Simulation summary

Formula & Symmetry & lab value & Functional & Longitudinal acoustic velocity (polycrystalline average) [km/s] & vt (polycrystal) [km/s] & Debye characteristic temperature from elastic data [K] \\
\hline
Ag1 Mg2 Sb1 & Fm-3m & - & DFT-LDA & 4.030 & 1.993 & 245.0 \\
Mo1 Ti4 & C2/m & Ti0.8Mo0.2 (alloy, bcc (β), Im-3m): Debye temperature 305 K (calorimetric, low-temperature specific heat) & DFT (PBEsol) & 5.759 & 2.847 & 376.3 \\
Cu1 Ni1 V6 & Pm-3 & - & PET-OMat-S (machine-learned potential) & 6.366 & 3.408 & 484.0 \\
Ge1 Ir1 & P213 & Ge1 Ir1 (orthorhombic MnP-type, Pnma): Debye temperature 158 K (ceramic, calorimetric, low-temperature specific heat fit below 6 K) & MACE-MPA-0 (machine-learned potential) & 4.311 & 1.798 & 247.3 \\